{"formula": "In3Te2", "sg": "C2/m", "xc": "r2SCAN+SOC", "volume per atom [A^3/atom]": 31.0}
{"formula": "LiCuHgPbTe4", "sg": "I-4, no. 82", "xc": "r2SCAN+SOC", "volume per atom [A^3/atom]": 32.4}
{"formula": "hafnium tantalum palladium silicide HfTaPdSi2", "sg": "Cm, no. 8", "xc": "MACE-MPA-0 (machine-learned potential)", "volume per atom [A^3/atom]": 15.7}
{"formula": "BaTa2O6", "sg": "P4/mmm", "xc": "DFT-PBEsol", "volume per atom [A^3/atom]": 14.1}
{"formula": "LiZnPS4", "sg": "I-4, no. 82", "xc": "MACE-MPA-0 (machine-learned potential)", "volume per atom [A^3/atom]": 21.6, "observed": "volume 20.96 Å³/atom (diffraction)"}
{"formula": "Ba2H2BrI", "sg": "P4mm", "xc": "DFT (LDA)", "volume per atom [A^3/atom]": 25.0}
{"formula": "Cu4SeO", "sg": "P-43m, no. 215", "xc": "MACE-MPA-0+D3(BJ) (machine-learned potential)", "volume per atom [A^3/atom]": 17.0}
{"formula": "intermetallic TiPdIrAu", "sg": "I-4m2, no. 119", "xc": "SevenNet-0 (machine-learned potential)", "volume per atom [A^3/atom]": 15.6}
{"formula": "orthorhombic Bi2SiO5", "sg": "Cmc2_1, no. 36", "case": "-1% uniaxial strain along [100]", "xc": "DFT-PBEsol", "volume per atom [A^3/atom]": 13.8}
{"formula": "TiRuCu", "sg": "I4mm", "xc": "r2SCAN+SOC", "volume per atom [A^3/atom]": 13.8}
{"formula": "tantalum sulfide TaS2", "sg": "R-3m, no. 166", "xc": "optB86b-vdW", "volume per atom [A^3/atom]": 19.6, "observed": "TaS2 (Fmm2): volume 35.06 Å³/atom (diffraction)"}
{"formula": "Hf4ZnP", "sg": "I422", "xc": "WC", "volume per atom [A^3/atom]": 18.1}